First-principles data

| Crystal | Symmetry | Functional | Remark | Volume per atom [Å^3/atom] | observed |
|---|---|---|---|---|---|
| tetragonal zircon bismuth vanadate | - | PET-OMat-S (machine-learned potential) | - | 15 | volume 14.63 Å³/atom (diffraction) |
| monoclinic zirconium silicate | P2, #3 | DFT (PBEsol) | - | 16 | ZrSiO4 (I41/amd): volume 10.88 Å³/atom (diffraction) |
| monoclinic AlSc2N3 | C2/m, #12 | PET-OMat-S (machine-learned potential) | - | 11 | - |
| orthorhombic CsNa2BO3 | Pmmn, #59 | DFT (PBE) | - | 15 | volume 14.52 Å³/atom (diffraction) |
| monoclinic In2AlP3 | Cc, #9 | DFT (PBEsol) | - | 24 | - |
| orthorhombic CdZn2O3 | Imm2, #44 | DFT (PBE) | - | 14 | - |
| C14 TaCo2 | P63/mmc | EAM (force field) | - | 13 | TaCo2 (Fd-3m): volume 12.59 Å³/atom (diffraction) |
| orthorhombic VW2Si6 | Fmmm, #69 | DFT (PBE) | - | 13 | - |
| Ta2VMn3Sn2 | Amm2 | PET-OMat-S (machine-learned potential) | - | 17 | - |
| PbSnSTe | R3m | PET-MAD-S 1.6 (machine-learned potential) | - | 30 | - |
| C16 Zr2Ni | I4/mcm | EAM (force field) | - | 18 | volume 18.47 Å³/atom (diffraction) |
| orthorhombic CuIn4 | Ccce, #68 | PET-MAD-S 1.6 (machine-learned potential) | - | 23 | - |
| orthorhombic Hf2GeN4 | Imma, #74 | DFT (PBE) | - | 13 | - |
| hexagonal CsLuS2 | P63/mmc, #194 | DFT (PBEsol) | - | 27 | - |
| zincblende aluminum arsenide | - | DFT-LDA | - | 22 | volume 22.67 Å³/atom (diffraction) |
| orthorhombic ordered Hf0.5Ti0.5O2 | P21212, #18 | PET-OMAD-S+D3(BJ) (machine-learned potential) | - | 11 | - |
| Ge2Sb2Te5 | Cm | PET-OMat-S (machine-learned potential) | - | 32 | - |
| cubic YNiSb | F-43m, #216 | SevenNet-l3i5 (machine-learned potential) | - | 21 | volume 20.96 Å³/atom (diffraction) |
| tetragonal ordered Rb0.5K0.5Cl | P4/mmm, #123 | DFT-LDA | - | 30 | - |
| InAs | I-4m2 | DFT (PBEsol) | - | 22 | InAs (F-43m): volume 27.79 Å³/atom (diffraction) |
| trigonal silicon dicarbide | P-3m1, #164 | PET-MAD-S 1.6 (machine-learned potential) | - | 9 | - |
| tetragonal ordered PbTe0.5S0.5 | P4/mmm, #123 | DFT (PBEsol) | - | 30 | - |
| monoclinic InAl2GaSe6 | Cm, #8 | PBE+D3(BJ) | - | 24 | - |
| rock-salt SrTe | Fm-3m | DFT (PBE) | - | 38 | - |
| monoclinic Lu4SO5 | C2, #5 | MACE-MPA-0+D3(BJ) (machine-learned potential) | - | 15 | - |
| cubic Ba4ZrPb3O12 | Im-3m, #229 | SevenNet-0 (machine-learned potential) | - | 16 | - |
| BaSrZr2O6 | Amm2 | rigid-ion Morse (force field) | doubtful | 15 | - |
| monoclinic tricobalt tetraselenide | C2/m, #12 | SevenNet-0 (machine-learned potential) | - | 16 | volume 16.40 Å³/atom (diffraction) |
| 2H β-gallium selenide | - | PET-MAD-S 1.6+D3(BJ) (machine-learned potential) | - | 24 | volume 24.24 Å³/atom (diffraction) |
| monoclinic MgCd4HgSe6 | Cm, #8 | r2SCAN meta-GGA | - | 29 | - |
| cubic MgAg2Al | Fm-3m, #225 | DFT (PBE) | - | 17 | - |
| trigonal Ga6P2NAs3 | P31m, #157 | DFT (PBE) | - | 20 | - |